{"formula": "Hf8Ru3Ni", "sg": "No. 123", "xc": "PET-OMat-S (machine-learned potential)", "mean atomic volume [Å3/atom]": 18.5}
{"formula": "Mo3S2Te4", "sg": "No. 156", "case": "under 4.5 GPa", "xc": "vdW-DF-cx", "mean atomic volume [Å3/atom]": 21.5}
{"formula": "Au2ZnSnS4", "sg": "P-42c", "xc": "PBEsol", "mean atomic volume [Å3/atom]": 22.1}
{"formula": "Ta4Te7S", "sg": "No. 6", "case": "ε_biax = +1.5% in the (001) plane", "xc": "rev-vdW-DF2", "mean atomic volume [Å3/atom]": 26.1}
{"formula": "MnGa2Al6", "sg": "No. 190", "xc": "r2SCAN", "mean atomic volume [Å3/atom]": 15.2}
{"formula": "Al5GaN5As", "sg": "No. 1", "case": "ε_biax = +1.2% in the (001) plane", "xc": "r2SCAN", "mean atomic volume [Å3/atom]": 12.3}
{"formula": "Ti3V3Ir2", "sg": "R32", "xc": "PBEsol", "mean atomic volume [Å3/atom]": 14.1}
{"formula": "W2Ta2C3", "sg": "No. 12", "xc": "r2SCAN", "mean atomic volume [Å3/atom]": 11.7}
{"formula": "RaO", "sg": "P63/mmc", "xc": "r2SCAN", "mean atomic volume [Å3/atom]": 22.7}
{"formula": "LiMgIr4Sn4", "sg": "Pmm2", "case": "-1.5% biaxial strain in the (001) plane", "xc": "PBEsol", "mean atomic volume [Å3/atom]": 18.1}
{"formula": "Y2MnS4", "sg": "No. 227", "xc": "mBEEF", "mean atomic volume [Å3/atom]": 24.7}
{"formula": "Nb6FeBi2", "sg": "P-62m", "xc": "PET-OMat-S (machine-learned potential)", "mean atomic volume [Å3/atom]": 19.6}
{"formula": "K2NaLaF6", "sg": "I4/m", "case": "-0.75% biaxial strain in the (001) plane", "xc": "HSE06", "mean atomic volume [Å3/atom]": 18.0}
{"formula": "Zr2NiS4", "sg": "Cm", "case": "-4.5% uniaxial strain along [010]", "xc": "GFN1-xTB (tight binding)", "remark": "doubtful: it relaxed to a cell whose proportions differ from the given one's by over 8%", "mean atomic volume [Å3/atom]": 20.1}
{"formula": "CsLuCl2Br2", "sg": "No. 160", "case": "under 1 GPa", "xc": "SevenNet-l3i5 (machine-learned potential)", "mean atomic volume [Å3/atom]": 33.2}
{"formula": "GaAl6NAs6", "sg": "No. 8", "case": "+1.2% strain applied along the [100] axis", "xc": "r2SCAN", "mean atomic volume [Å3/atom]": 20.6}
{"formula": "C6H22N2O6P2", "sg": "P21/c", "xc": "r²SCAN+D3(BJ)", "mean atomic volume [Å3/atom]": 8.1, "lab value": "volume 8.55 Å³/atom (183 K, diffraction)"}
{"formula": "TiPdPb", "sg": "No. 216", "xc": "SCAN+rVV10", "mean atomic volume [Å3/atom]": 20.0}
{"formula": "Zr6CN4O", "sg": "C2", "case": "-1.5% biaxial strain in the (001) plane", "xc": "HSE06", "mean atomic volume [Å3/atom]": 11.9}
{"formula": "Sb2AsTe", "sg": "C2/m", "case": "P2/m order with 50% unlike pairs", "xc": "PBEsol", "mean atomic volume [Å3/atom]": 27.0}
{"formula": "Ba3Cu4Sb4", "sg": "No. 12", "case": "under 4 GPa", "xc": "r2SCAN", "mean atomic volume [Å3/atom]": 25.1}
{"formula": "Li6TaBiO8", "sg": "Fmm2", "case": "-1% uniaxial strain along [010]", "xc": "r²SCAN+SOC", "mean atomic volume [Å3/atom]": 9.7}
{"formula": "TaTi3P2", "sg": "No. 107", "xc": "PET-OMat-S (machine-learned potential)", "mean atomic volume [Å3/atom]": 14.8}
{"formula": "Be3Hg3SeTe5", "sg": "No. 156", "case": "+1% strain applied along the [0001] axis", "xc": "MS-B86bl", "mean atomic volume [Å3/atom]": 28.0}